Calculated properties

With HSE06+D3, we obtain for RhBr3 (C2/m) (at 2 GPa) a volume of 24 Å³ per atom.
With PBEsol+DMFT, we obtain for tetragonal CoSb2 (No. 140) a largest lasting moment of a d shell in the paramagnet of 0.254 μB, a largest instantaneous moment of a d shell of 1.412 μB and a mass enhancement of the quasiparticles of 1.380.
Calculations on trigonal IrRuSrSe6 (No. 149) with SevenNet-l3i5 (machine-learned potential) (remark: without LO-TO splitting) yield a top optical phonon of 214 cm⁻¹.
Calculations on tetragonal AuAgRh2Hf8 (No. 139) (-2% biaxial strain in the (110) plane) with PET-MAD-S 1.6 (machine-learned potential) yield a volume of 19 Å³ per atom.
With BEEF-vdW, we obtain for monoclinic KHS (No. 11) (remark: without LO-TO splitting) a top optical phonon of 2620 cm⁻¹.
With DFT (PBEsol), we obtain for orthorhombic ordered Cd0.75Zn0.25Se (No. 38) (+1.2% shear strain between [010] and [100]) a calculated smallest direct gap of 0.527 eV.
With DFT (LDA), we obtain for Cu2ZnGeS3Te (Cm) (+4.5% shear strain between [001] and [010]) (remark: doubtful: the gap is so narrow that the bands may be crossed or inverted) a calculated smallest direct gap of 0.151 eV.
Calculations on hexagonal CuCeSi (No. 194) with PBEsol+U yield a density of states within about 0.2 eV of the Fermi level of 2.151 states/eV per atom, a spin polarisation near the Fermi level of 57.59 % and a largest spin moment on one atom of 0.584 μB. When it is measured, the ordered moment is 1.25 μB (polycrystal, for Ce, 2.5 K, neutron powder diffraction).
With optPBE-vdW, we obtain for trigonal NbHfZrN3 (No. 156) (-2.25% biaxial strain in the (0001) plane) (remark: doubtful) an energy relative to the unstrained cell of 16.73 meV/atom.
With DFT (PBEsol), we obtain for Zn4SnTe5 (I4/mmm) a density of states within about 0.2 eV of the Fermi level of 0.321 states/eV per atom.
Calculations on monoclinic InAgSe2O8 (No. 12) with DFT (r2SCAN) yield an energy of formation of -0.9 eV per atom.
With DFT (LDA), we obtain for Cu2InGaS4 (I-4) (on the lattice of Cu2InGaSe4) a calculated band gap of 1.3 eV.
Calculations on AlTi3N2 MAX phase with DFT (PBEsol) yield a resistivity at 300 K of 54 μΩ cm.
With SCAN+rVV10, we obtain for orthorhombic TiZrC (No. 59) a density of states within about 0.2 eV of the Fermi level of 0.649 states/eV per atom.
With MACE-MPA-0 (machine-learned potential), we obtain for rhombohedral ScAgNa2Cl6 (No. 148) an elastic constant C44 of 9.70 GPa, a highest zone-centre vibration of the computed cell of 270.5 cm⁻¹, an energy of mixing from Na3ScCl6 and Ag3ScCl6 in the R-3 structure of 0.545 meV/atom, a Poisson's ratio (Hill average) of 0.354, a longitudinal speed of sound in a polycrystal of 3.812 km/s and a transverse speed of sound in a polycrystal of 1.812 km/s.
With vdW-DF2, we obtain for tetragonal Rh2BaGeAs (No. 107) an energy of formation of -0.7 eV per atom.
Calculations on tetragonal SnAlCuS4 (No. 82) (on the lattice of CuAlSnSe4) with LAK yield a calculated smallest direct gap of 1.216 eV.
Calculations on GeAs2S4 (R-3m) with DFT (LDA) yield a mean electron mass of 0.21 electron masses.
Calculations on monoclinic ordered CdSnAs0.5Sb1.5 (No. 5) (+3% uniaxial strain along [100]) with DFT (PBEsol) yield a volume of 33 Å³ per atom.
With DFT (r2SCAN), we obtain for orthorhombic ordered Mg0.5Zn0.5S0.75Te0.25 (No. 38) (-1.2% uniaxial strain along [010]) a volume of 23 Å³ per atom.
Calculations on monoclinic TaVMg2N4 (No. 10) (on the lattice of Mg2TiTaN4) with DFT (r2SCAN) yield a density of states within about 0.2 eV of the Fermi level of 0.249 states/eV per atom, a spin polarisation near the Fermi level of 73.31 % and a largest spin moment on one atom of 1.464 μB.
Calculations on monoclinic PbSnGe3Si3 (No. 6) (-2% biaxial strain in the (001) plane) with DFT (r2SCAN) yield a calculated band gap of 0.0 eV.
With DFT (r2SCAN), we obtain for orthorhombic Ni2Nb (No. 71) (+3.6% biaxial strain in the (001) plane, other dimensions held) a mean distance to the nearest neighbour of 2.606 Å, a shortest distance from Ni to its first shell of neighbours of 2.606 Å and a longest distance from Ni to its first shell of neighbours of 2.905 Å.
Calculations on trigonal RhCsKRbH6 (No. 156) with DFT (PBEsol) yield an elastic constant C33 of 42.22 GPa, an elastic constant C44 of 2.76 GPa, a Poisson's ratio (Hill average) of 0.257, a longitudinal speed of sound in a polycrystal of 2.692 km/s, a transverse speed of sound in a polycrystal of 1.540 km/s and an elastic Debye temperature of 181.0 K.